{"formula": "trigonal LiLuTeSe", "sg": "P-3m1", "xc": "r2SCAN+rVV10", "K [GPa]": 41, "shear modulus G [GPa]": 24, "Young's modulus [GPa]": 60}
{"formula": "Ba(OH)2·H2O", "sg": "Pm", "xc": "r2SCAN+rVV10", "K [GPa]": 45, "shear modulus G [GPa]": 16, "Young's modulus [GPa]": 42}
{"formula": "NaNiInF6", "sg": "P-31c", "xc": "r2SCAN+U", "K [GPa]": 46, "shear modulus G [GPa]": 23, "Young's modulus [GPa]": 58}
{"formula": "rhombohedral K3As7", "sg": "R3m", "xc": "r2SCAN+rVV10", "K [GPa]": 15, "shear modulus G [GPa]": 6, "Young's modulus [GPa]": 16}
{"formula": "HfO2", "sg": "Pca21", "observed": "HfO2 (P21/c): shear modulus = 109.2 GPa (powder, sonic resonance at room temperature), Young's modulus = 283.6 GPa (powder, sonic resonance at room temperature); HfO2 (PbCl2 type, Pnma): bulk modulus = 340 GPa", "xc": "DFT (r2SCAN)", "K [GPa]": 222, "shear modulus G [GPa]": 119, "Young's modulus [GPa]": 302}
{"formula": "GdYIr3Ga", "sg": "R3m", "xc": "DFT (r2SCAN)", "K [GPa]": 173, "shear modulus G [GPa]": 65, "Young's modulus [GPa]": 174}
{"formula": "orthorhombic AgCa2YSe4", "sg": "Cmmm", "xc": "DFT (r2SCAN)", "K [GPa]": 55, "shear modulus G [GPa]": 27, "Young's modulus [GPa]": 71}
{"formula": "rhombohedral KSrCl3", "sg": "R-3", "xc": "r2SCAN+rVV10", "K [GPa]": 20, "shear modulus G [GPa]": 6, "Young's modulus [GPa]": 16}
{"formula": "trigonal Na2NiF6", "sg": "P321", "xc": "r2SCAN+U", "K [GPa]": 38, "shear modulus G [GPa]": 13, "Young's modulus [GPa]": 36}
{"formula": "NaZn2InSe4", "sg": "R-3m", "xc": "r2SCAN+rVV10", "K [GPa]": 53, "shear modulus G [GPa]": 25, "Young's modulus [GPa]": 65}
{"formula": "tetragonal LiVAs", "sg": "P4/nmm", "xc": "DFT (r2SCAN)", "K [GPa]": 57, "shear modulus G [GPa]": 41, "Young's modulus [GPa]": 98}
{"formula": "orthorhombic ScNi4Si", "sg": "Cmmm", "xc": "DFT (r2SCAN)", "K [GPa]": 184, "shear modulus G [GPa]": 86, "Young's modulus [GPa]": 223}
{"formula": "tetragonal CdAl2GeN4", "sg": "I-42m", "xc": "DFT (r2SCAN)", "K [GPa]": 189, "shear modulus G [GPa]": 100, "Young's modulus [GPa]": 255}
{"formula": "Cs3Au3SbAs", "sg": "R3m", "xc": "r2SCAN+rVV10", "K [GPa]": 22, "shear modulus G [GPa]": 8, "Young's modulus [GPa]": 21}
{"formula": "monoclinic Lu2CoGaO6", "sg": "P21/c", "xc": "r2SCAN+U", "K [GPa]": 220, "shear modulus G [GPa]": 104, "Young's modulus [GPa]": 269}
{"formula": "rhombohedral K3SbSe3", "sg": "R3c", "xc": "DFT (r2SCAN)", "K [GPa]": 14, "shear modulus G [GPa]": 8, "Young's modulus [GPa]": 21}
{"formula": "orthorhombic PaN2", "sg": "Fddd", "xc": "DFT (PBEsol)", "K [GPa]": 226, "shear modulus G [GPa]": 98, "Young's modulus [GPa]": 257}
{"formula": "SrCrCl4", "sg": "I4/mcm", "xc": "r2SCAN+U", "K [GPa]": 37, "shear modulus G [GPa]": 14, "Young's modulus [GPa]": 38}
{"formula": "cubic NaCu3ZrS4", "sg": "P-43m", "xc": "DFT (r2SCAN)", "K [GPa]": 52, "shear modulus G [GPa]": 14, "Young's modulus [GPa]": 40}
{"formula": "B1 InN", "observed": "bulk modulus = 170 GPa (rocksalt)", "xc": "DFT (r2SCAN)", "K [GPa]": 186, "shear modulus G [GPa]": 110, "Young's modulus [GPa]": 275}
{"formula": "cubic Na6SbOI", "sg": "F-43m", "xc": "r2SCAN+rVV10", "K [GPa]": 20, "shear modulus G [GPa]": 12, "Young's modulus [GPa]": 31}
{"formula": "trigonal Ba2Pb2Al2O7", "sg": "P-3", "xc": "DFT (r2SCAN)", "K [GPa]": 72, "shear modulus G [GPa]": 37, "Young's modulus [GPa]": 95}
{"formula": "cubic Sr2Sn", "sg": "Fm-3m", "xc": "r2SCAN+rVV10", "K [GPa]": 28, "shear modulus G [GPa]": 18, "Young's modulus [GPa]": 44}
{"formula": "rhombohedral Rh3Be4", "sg": "R-3", "xc": "DFT (r2SCAN)", "K [GPa]": 210, "shear modulus G [GPa]": 89, "Young's modulus [GPa]": 234}
{"formula": "cubic LiRh2Al", "sg": "Fm-3m", "xc": "DFT (r2SCAN)", "K [GPa]": 165, "shear modulus G [GPa]": 77, "Young's modulus [GPa]": 200}